Computed values

Task: estimate the r2SCAN result for BAl2N3 (#156).
Answer: total (electronic + ionic) dielectric constant 10.7

Q: What does LDA give for zinc(II) oxide (ZnO) (#225) (constrained to the NiO lattice)?
A: The mean nearest-neighbor separation is 2.024 Å and the average nearest-neighbor distance at the 6-coordinate Zn site is 2.024 Å.

Q: What does PET-OMat-S (machine-learned potential) give for AgCuNiSn (#25) (remark: doubtful: it relaxed to a cell whose proportions differ from the given one's by over 8%)?
A: The bulk modulus K is 106 GPa.

Task: estimate the r2SCAN result for wurtzite cadmium sulphide (+6.75% [0001]/[1-100] shear strain) (remark: without LO-TO splitting).
Answer: top zone-centre optical mode 296 1/cm
In the lab, CdS (F-43m) shows a highest zone-centre phonon of 246 cm⁻¹ (film, 4.1 nm, 100 K, in situ resonant Raman).

Task: estimate the r2SCAN result for hexagonal boron nitride (under 1.5 GPa) (remark: doubtful).
Answer: harmonic mean of the directional hole effective masses 0.965 m_0

Task: estimate the PBEsol result for MnPtPdNi (#47).
Answer: magnetic moment per atom 1.16 μB/atom

Task: estimate the LDA result for alpha-GeSe (Pnma) (-1.6% biaxial strain in the (100) plane).
Answer: computed band gap 0.00 eV
Experiment gives unstrained GeSe (Pnma) a band gap of 1.08 eV (indirect).

Task: estimate the MACE-MPA-0 (machine-learned potential) result for SrLiSn (#194) ((0001)-plane biaxial strain: +1%).
Answer: volume 29.5 A^3/atom

Task: estimate the PBEsol result for GeSi2 (#156) (under biaxial strain of -2.4% in the (11-20) plane, other dimensions fixed).
Answer: E_strain 16.77 meV atom⁻¹ and average in-plane stress (tensile positive) -5.646 GPa

Q: What does PBE give for In2GaAsBi2 (#156) (under 2 GPa)?
A: The density of states within about 0.2 eV of the Fermi energy is 0.081 states/eV per atom.

Task: estimate the r2SCAN result for Ag4CuNiIn2 (#25).
Answer: density of states within about 0.2 eV of the Fermi energy 0.368 states/eV per atom

Task: estimate the PET-OMat-S (machine-learned potential) result for NaGa4 (#139) (under uniaxial strain of +1% in the [001] direction, other dimensions fixed).
Answer: E_strain 0.583 meV atom⁻¹ and uniaxial stress (tension positive) 0.902 GPa